| formula | symmetry | case | method | remark | result | measured |
|---|---|---|---|---|---|---|
| tetragonal Ga3As2Sb | #119 | - | MACE-MPA-0 (machine-learned potential) | - | energy of formation -0.27 eV/atom | - |
| hexagonal NbW2MoSe8 | #187 | - | PW91 | - | density of states within about 0.4 eV of the Fermi level 0.213 states/eV per atom | - |
| SrBi2Se4 | - | sheet | DFT-PBEsol | - | mean distance to the nearest neighbour 2.938 Å; height between the outermost atoms 10.58 Å; lattice constant a 4.192 Å; mean distance from the Sr site to its 6 nearest neighbours 3.051 Å | - |
| In2GaN2As | Imm2 | - | DFT-r2SCAN | - | volume 17.5 Å³/atom | - |
| hexagonal La2O3 | P-3m1 | +3% biaxial strain in the (0001) plane | GW (G0W0@PBE) | - | calculated band gap 5.22 eV | unstrained La2O3 (hexagonal, P-3m1): band gap 5.8 eV |
| FeNi6Al | P4/mmm | - | DFT-PBE | - | net moment 0.68 μB/atom | - |
| orthorhombic SbNbO4 | #52 | - | DFT (LDA) | doubtful: it includes the strain energy of another functional's geometry | energy relative to the P21/c structure -41.59 meV/atom | - |
| Ti2Ta2Si3Ge | Pmm2 | - | DFT-PBEsol | - | longest distance from Si to its first shell of neighbours 3.198 Å | - |
| Co3NiSi8 | R-3m | -0.5% uniaxial strain along [11-20] | DFT-PBE | - | lattice constant c 37.30 Å; density 4.945 g/cm³; mean distance to the nearest neighbour 2.302 Å; shortest distance from Ni to its first shell of neighbours 2.334 Å; longest distance from Ni to its first shell of neighbours 2.384 Å; mean transverse strain 0.162 % | - |
| monoclinic ScTaCl8 | #3 | - | DFT-HSE06 | - | calculated band gap 3.16 eV | - |
| Pb2SnHfO6 | P4mm | - | DFT-PBE | - | density 9.334 g/cm³; mean distance to the nearest neighbour 2.162 Å; lattice constant a 5.844 Å; lattice constant c 4.207 Å; shortest distance from Pb to another atom 2.619 Å | - |
| PbCdSe2 | P3m1 | - | DFT-r2SCAN | - | volume 33.7 Å³/atom | - |
| trigonal RuAl2 | #164 | constrained to the CoAl2 lattice | DFT-PBEsol | - | calculated band gap 0.00 eV | unstrained RuAl2 (Fddd): band gap 0.3 eV (polycrystal, 95% dense, Arrhenius fit of resistivity above 500 K) |
| cubic Zn4WO7 | #216 | under biaxial strain of -1% in the (111) plane | HSE06@PBE | - | calculated smallest direct gap 4.796 eV | - |
| cubic Li2S | - | - | DFT-HSE06 | - | calculated band gap 4.33 eV | - |
| orthorhombic Sr2BiNbO6 | #25 | pressurized to 8 GPa | DFT-PBEsol | - | longest distance from Sr to its first shell of neighbours 2.504 Å; change in volume -11.01 % | - |